Simulation summary

| Formula | Space group | observed | Theory | Remark | Calculated electronic band gap [eV] |
|---|---|---|---|---|---|
| ScRh3P | I4mm | - | r²SCAN | - | 0.0 |
| 2H-CdI2 | P-3m1 | band gap = 3.48 eV (an indirect gap, at 77 K, by optical absorption, on a single crystal) | HSE | - | 3.3 |
| Nd2O2(O2) | C2/m | - | r²SCAN | 4f levels left out | 4.0 |
| strontium rhodium germanide Sr2Rh3Ge | R-3m | - | r²SCAN | - | 0.0 |